r2SCAN+D3(BJ) run on zirconium nitride chloride (ZrNCl) (R-3m) finished: length of lattice vector a = 3.604 angstrom, lattice parameter c = 27.55 angstrom; vs observed: a = 3.604, c = 27.672 Å (diffraction)
DFT (PBE) run on SrAl2Si2 (P-3m1) finished: length of lattice vector a = 4.208 angstrom, lattice parameter c = 7.431 angstrom; vs observed: a = 4.19, c = 7.429 Å (trigonal CaAl2Si2-type, powder XRD)
DFT-LDA run on ditantalum silicide (Ta2Si) (I4/mcm) finished: length of lattice vector a = 6.093 angstrom, lattice parameter c = 5.010 angstrom; vs observed: a = 6.157, c = 5.04 Å (CuAl2 type)
DFT (PBEsol) run on PtCuAl3 (P3m1) finished: length of lattice vector a = 4.198 angstrom, lattice parameter c = 5.029 angstrom, crystallographic density Dx = 7.347 g cm⁻³, average nearest-neighbor distance = 2.478 angstrom, separation of the closest pair of atoms = 2.447 angstrom